Computed values

Crystal  Symmetry  Case  observed  Theory  Remark  Result
CuAg2Co  #8  neutral Co-on-Ag antisite (Co_Ag) (next to 7 Ag, 3 Co and 2 Cu), 24-atom supercell, referenced to the pure elements  -  vdW-DF  doubtful: it includes the strain energy of another functional's geometry  formation energy E_f -0.29 eV
HfSnSe2S2  -  sheet  -  PBEsol  doubtful: it includes the strain energy of another functional's geometry  mixing enthalpy ΔH_mix with respect to HfSnS4 and HfSnSe4 in the same 2D structure 3.155 meV per atom
CdP2  #33  neutral interstitial Li atom (Li_i), 24-atom cell, P-rich growth conditions  -  r2SCAN  -  formation energy E_f 0.29 eV
Cd2CaP2  #164  (11-20) surface, 4.3 Å thick  -  PBE0@PBE  -  IP 5.39 eV
CaAl2Si2-type Cd2BaAs2  #164  (10-11) surface, 6.9 Å thick  bulk Cd2BaAs2 (P-3m1): band gap = 0.73 eV (powder, photoluminescence)  r2SCAN  -  calculated minimum direct energy gap 0.847 eV
W2S3Se  Pmn21  -  -  PET-OMAD-S+D3(BJ) (machine-learned potential)  -  cell volume per atom 17.1 A^3/atom
C11b NbSi2  #139  (100) surface, 8.2 Å thick  NbSi2 (P6222): work function = 4.2 eV  PBEsol  -  vacuum work function 4.26 eV
ZnCdSeTe  #160  Zn-site Ag (Ag_Zn), 1 in every 7 substituted  -  LDA  doubtful: it includes the strain energy of another functional's geometry  substitution energy E_sub 1.50 eV
ZrHf3O8  #1  -  -  revTPSS  doubtful: it includes the strain energy of another functional's geometry  alloy formation enthalpy from the Pca21 parent compounds HfO2 and ZrO2 0.431 meV per atom
C15b Ni5Hf  -  -  -  PBE  doubtful  density of electronic states g(E) within roughly 0.4 eV on either side of the Fermi level 1.113 states/eV per atom; spin polarization near the Fermi level -14.87 %
CsRbAgInBr6  F-43m  -  -  MACE-MPA-0 (machine-learned potential)  doubtful: the cell is unstable against strain in DFT  Voigt–Reuss–Hill shear modulus 8.67 GPa; VRH Young's modulus 22.88 GPa; Voigt-Reuss-Hill Poisson ratio ν_VRH 0.319; polycrystalline longitudinal sound velocity 2.737 km/s; isotropic aggregate V_S 1.411 km/s; Debye temperature from elastic constants 143.7 K
AgMg2Li  #225  (110) surface, 9.4 Å thick  -  WC  doubtful: it includes the strain energy of another functional's geometry  E_surf 0.88 J m-2
PbSnO2  Pmma  sheet, 2 layers  -  rev-vdW-DF2  -  cleaving energy 0.34 J m-2
PrHg2  P6/mmm  (11-20) surface, 5.1 Å film  -  PBE  not the ground state  E_surf 0.72 J m-2
ilmenite-type ZnTiO3  R-3  Sb substituting for Ti, 1 in 8  -  PBE  -  lattice parameter a 5.173 angstrom; length of lattice vector c 14.09 angstrom; doped-site bond distance d_avg, averaged over the 6 nearest neighbours 2.119 angstrom; per-atom volume change ΔV/V_0 2.177 %
SnTa3  #223  -  -  revTPSS  doubtful  density of electronic states g(E) within roughly 0.4 eV on either side of the Fermi level 0.897 states/eV per atom
Zr4Hf2CN5  #156  -  -  PBEsol  -  lattice parameter a 3.222 angstrom; length of lattice vector c 15.77 angstrom
Nb8As3P5  #8  -  -  r2SCAN  -  lattice parameter a 12.05 angstrom; b 3.376 angstrom; length of lattice vector c 13.57 angstrom
AcN  #186  Ac-site La (La_Ac), 1 in every 18 substituted  -  r2SCAN  -  substitution energy E_sub -0.39 eV
TiGeO4  I41/a  (001) surface, 7.7 Å film  -  LDA+U  -  IP 7.97 eV
TeO3  #167  O-site N (N_O), 1 in every 24 substituted  -  PBE  doubtful  maximum local spin moment 0.606 Bohr magnetons
InGaAsBi  #160  (11-20) surface, 6.6 Å thick  -  r2SCAN  -  mean distance to the closest neighbouring atom 2.568 angstrom; vertical distance between the film's topmost and bottommost nuclei 5.049 angstrom; shortest interatomic contact 2.415 angstrom
Mn3Ge  #221  (111) surface, 6.2 Å thick  -  WC  -  vacuum work function 4.45 eV
SnNa4S4  #114  (001) surface, 3.5 Å thick  -  WC  -  calculated minimum direct energy gap 2.225 eV